Calculated properties

Task: estimate the GGA-PBEsol result for trigonal ditantalum carbide (No. 162) (remark: without LO-TO splitting).
Answer: highest zone-center phonon 698 cm-1

Q: What does GGA-PBEsol give for orthorhombic Mn$_4$Zn$_3$GaPb$_4$ (No. 38) (remark: not the ground state; without LO-TO splitting)?
A: The highest zone-center phonon is 246 cm-1.

Task: estimate the GGA-PBEsol result for trigonal In$_4$Ga$_2$As$_3$Sb$_3$ (No. 156) (remark: without LO-TO splitting).
Answer: highest zone-center phonon 241 cm-1

Task: estimate the PET-MAD-S 1.6 (machine-learned potential) result for tetragonal Pb$_2$SnS$_2$Se (No. 139) (remark: without LO-TO splitting).
Answer: highest zone-center phonon 178 cm-1

Q: What does Stillinger-Weber (force field) give for rhombohedral ordered Hg$_{0.4}$Zn$_{0.6}$S (No. 160) (uniaxial strain ∥ [11$\bar{2}$0]: +1%) (remark: without LO-TO splitting)?
A: The highest zone-center phonon is 453 cm-1.

Task: estimate the PET-OMat-S (machine-learned potential) result for trigonal B$_2$Al$_2$P$_3$As (No. 156) (remark: without LO-TO splitting).
Answer: highest zone-center phonon 685 cm-1

Task: estimate the GGA-PBEsol result for triclinic KGaSnSeS$_3$ (No. 1) (same cell size and shape as KGaGeSeS$_3$) (remark: without LO-TO splitting).
Answer: highest zone-center phonon 360 cm-1

Task: estimate the GGA-PBEsol result for Ti2Rh (I4/mmm) (+1% biaxial strain in the (100) plane, other dimensions held) (remark: without LO-TO splitting).
Answer: highest zone-center phonon 335 cm-1

Task: estimate the PET-OMAD-S (machine-learned potential) result for tetragonal Na$_2$ZnSiTe$_4$ (No. 82) (remark: without LO-TO splitting).
Answer: highest zone-center phonon 355 cm-1

Q: What does PET-MAD-S 1.6 (machine-learned potential) give for monoclinic K$_6$Ag$_2$IBr$_3$ (No. 5) (remark: without LO-TO splitting)?
A: The highest zone-center phonon is 129 cm-1.

Task: estimate the GGA-PBEsol result for chalcopyrite zinc silicon diarsenide (No. 122) (remark: without LO-TO splitting).
Answer: highest zone-center phonon 389 cm-1

Task: estimate the SevenNet-l3i5 (machine-learned potential) result for trigonal Sr$_2$CN$_2$F$_2$ (No. 164) (under uniaxial strain of +1% in the [1$\bar{1}$00] direction, other dimensions fixed) (remark: without LO-TO splitting).
Answer: highest zone-center phonon 2130 cm-1

Q: What does r²SCAN give for MoSi2-type Ti$_2$Pd (remark: without LO-TO splitting)?
A: The highest zone-center phonon is 316 cm-1.

Task: estimate the rVV10 result for hexagonal zirconium disulphide (No. 186) (same cell size and shape as VS$_2$) (remark: without LO-TO splitting).
Answer: highest zone-center phonon 399 cm-1
In the lab, unstrained ZrS2 (1T trigonal (phase I), P-3m1) shows a highest zone-centre phonon of 332.7 cm⁻¹ (powder, Raman scattering).

Q: What does GGA-PBEsol give for tetragonal Li$_2$BaTiO$_4$ (No. 121) (remark: without LO-TO splitting)?
A: The highest zone-center phonon is 712 cm-1.

Task: estimate the HSE result for zinc-blende Si$_{0.5}$Ge$_{0.5}$ (uniaxial strain ∥ [110]: +2.25%) (remark: without LO-TO splitting).
Answer: highest zone-center phonon 421 cm-1
In experiments on Si0.5Ge0.5 (diamond-type random alloy, Fd-3m), the highest zone-centre phonon is 490 cm⁻¹ (film, 300 K, Raman scattering).